DFT results

SevenNet-0 (machine-learned potential) predicts that hexagonal AlRu9 (No. 187) has an average volume per atom of 14.0 Å³/atom. MACE-MPA-0 (machine-learned potential) gives tetragonal Cd2STe (No. 123) an average volume per atom of 25.1 Å³/atom. HSE06+D3(BJ) predicts that orthorhombic C4H10N2O4 (No. 19) (at p = 4 GPa) has an average volume per atom of 7.0 Å³/atom. Measurements on C4H10N2O4 (P212121) at ambient pressure find a volume of 8.11 Å³/atom (diffraction). rVV10 gives monoclinic C12H8AgN5Se3 (No. 5) an average volume per atom of 13.0 Å³/atom. SevenNet-0 (machine-learned potential) gives trigonal BrH3Yb2 (No. 164) an average volume per atom of 14.9 Å³/atom. PBEsol gives Lu2SnO (P4/nmm) (+3% uniaxial strain along [110]) an average volume per atom of 20.5 Å³/atom. PBEsol gives orthorhombic NO2ScSi (No. 74) an average volume per atom of 8.8 Å³/atom. PBEsol predicts that orthorhombic HfPRh (No. 62) has an average volume per atom of 14.7 Å³/atom. PET-OMat-S (machine-learned potential) predicts that trigonal Mo4Ti5 (No. 164) has an average volume per atom of 16.2 Å³/atom. optB88-vdW predicts that tetragonal HfRh (No. 123) has an average volume per atom of 17.5 Å³/atom. Experimentally, HfRh (Pm-3m) has a volume of 16.80 Å³/atom (diffraction). OFR2 gives Hf3AuN (Pm-3m) (+1% biaxial strain in the (110) plane) an average volume per atom of 16.7 Å³/atom. rev-vdW-DF2 gives trigonal Hf2NbS8Zr (No. 156) (at p = 6 GPa) an average volume per atom of 19.1 Å³/atom. PBEsol predicts that tetragonal AlCoFe (No. 107) has an average volume per atom of 11.4 Å³/atom. PBEsol predicts that orthorhombic Ge5Se4SnTe2 (No. 25) has an average volume per atom of 23.6 Å³/atom. PBEsol predicts that CeP5 (P21/m) has an average volume per atom of 18.0 Å³/atom. r²SCAN gives CsTlCu2F4 (I222) an average volume per atom of 19.9 Å³/atom. PBEsol predicts that orthorhombic CdCu2SnTe4 (No. 40) has an average volume per atom of 29.4 Å³/atom. SevenNet-l3i5 (machine-learned potential) gives trigonal C2N2Nb3V (No. 156) an average volume per atom of 10.8 Å³/atom. PET-OMAD-S (machine-learned potential) predicts that monoclinic AlHfN6Zr4 (No. 12) (biaxially strained by -0.5% in the (001) plane) has an average volume per atom of 12.5 Å³/atom. r²SCAN gives TiGaH6 (R-3m) an average volume per atom of 6.5 Å³/atom. PBEsol predicts that Lu3NiGa2Al3 (P-62m) has an average volume per atom of 18.0 Å³/atom. PET-OMAD-S+D3(BJ) (machine-learned potential) predicts that trigonal BrCl2K3 (No. 164) has an average volume per atom of 30.0 Å³/atom. PET-MAD-S 1.6 (machine-learned potential) predicts that VHfCN (R3m) (+0.75% uniaxial strain along [1-100]) has an average volume per atom of 10.4 Å³/atom. PBEsol predicts that rhombohedral CoCu5Pt (No. 160) (biaxially strained by -1.2% in the (0001) plane) has an average volume per atom of 11.8 Å³/atom.